DFT results

Mg2Zn2SnHg3Te8 in C2 by PBEsol → volume 33.7 Å³ per atom
orthorhombic intermetallic TaPt<sub>2</sub>Al<sub>5</sub> in Fmmm by MS0 → volume 15.0 Å³ per atom
monoclinic AlGeSe in C2/m by rVV10 → volume 25.2 Å³ per atom
monoclinic rubidium titanium selenide (RbTiSe<sub>2</sub>) in C2/c by PBEsol → volume 31.4 Å³ per atom
LaAg2CdIn in P4/mmm by vdW-DF3-opt1 → volume 23.9 Å³ per atom
monoclinic In<sub>6</sub>GaP<sub>3</sub>Sb<sub>4</sub> in Cm by r2SCAN → volume 29.8 Å³ per atom
ZnO in R3m by PBEsol → volume 11.8 Å³ per atom; vs experiment: ZnO (P63mc): volume = 11.90 Å³/atom (298 K, diffraction)
FePSe in P21/c by HSE06 → volume 14.1 Å³ per atom
La2Pd2Si3Ge in Amm2 by HSE06 → volume 19.8 Å³ per atom
orthorhombic intermetallic Rh<sub>3</sub>Co<sub>7</sub> in Amm2 by SevenNet-l3i5 (machine-learned potential) → volume 11.9 Å³ per atom
hexagonal intermetallic NiZn<sub>2</sub>Al<sub>6</sub> in P-62m by MACE-MPA-0 (machine-learned potential) → volume 15.3 Å³ per atom
L12 PdCu3 in Pm-3m by MEAM (force field) → volume 12.0 Å³ per atom; vs experiment: volume = 12.56 Å³/atom (diffraction)
orthorhombic intermetallic Ba<sub>5</sub>ZnCd<sub>5</sub> in Amm2 by PBEsol → volume 33.4 Å³ per atom
monoclinic Li<sub>2</sub>Ga<sub>2</sub>Se<sub>3</sub>S in C2 by HSE06 → volume 22.5 Å³ per atom
trigonal iridium bismuth oxide (Ir<sub>2</sub>BiO<sub>6</sub>) in P-31m by PBEsol (remark: not the ground state) → volume 12.7 Å³ per atom
Zr12Ir2TeSe3 in P-6 by r2SCAN → volume 20.5 Å³ per atom
triclinic Ba<sub>4</sub>Sn<sub>3</sub>SiGe<sub>4</sub> in P1 by PBEsol → volume 29.7 Å³ per atom
monoclinic Ga<sub>2</sub>Al<sub>3</sub>PSb<sub>4</sub> in C2 by MACE-MPA-0 (machine-learned potential) → volume 27.8 Å³ per atom
MgAg2SiS4 in Fmm2 by PET-MAD-S 1.6 (machine-learned potential) → volume 21.7 Å³ per atom
rhombohedral lithium hexachloroiridate(IV) in R-3 by optPBE-vdW → volume 21.4 Å³ per atom
La2TiN2Te2 in I4/mmm by HSE06 → volume 21.6 Å³ per atom
Nb3HfV2GeSi2 in Amm2 by r2SCAN → volume 16.0 Å³ per atom
tetragonal intermetallic CrCuAl in P4/nmm by SevenNet-l3i5 (machine-learned potential) → volume 12.9 Å³ per atom
orthorhombic intermetallic Sc<sub>6</sub>Ru<sub>5</sub>Co in Immm by r2SCAN → volume 16.1 Å³ per atom
tetragonal cesium strontium chloride in P4/mbm by PET-OMAD-S (machine-learned potential) → volume 34.2 Å³ per atom
tetragonal barium nickel palladium phosphide (Ba<sub>2</sub>NiPd<sub>3</sub>P<sub>8</sub>) in P-4m2 by PET-OMat-S (machine-learned potential) → volume 19.6 Å³ per atom
Ba3MnSb2O6 in P-3m1 by CHGNet 0.3.0 (machine-learned potential) → volume 19.2 Å³ per atom
HfTiSi2O8 in Imm2 by BEEF-vdW → volume 9.9 Å³ per atom
monoclinic intermetallic Ti<sub>3</sub>Co<sub>2</sub>Ni in C2/c by r2SCAN → volume 13.2 Å³ per atom
tetragonal intermetallic CaMgPt<sub>2</sub>Al in I-4m2 by PET-OMat-S (machine-learned potential) → volume 19.9 Å³ per atom
Ta4NbAu in Amm2 by HSEsol → volume 17.3 Å³ per atom
tetragonal Zr<sub>2</sub>Nb<sub>2</sub>Ta<sub>4</sub>SiGe<sub>3</sub> in I4mm by r2SCAN → volume 17.8 Å³ per atom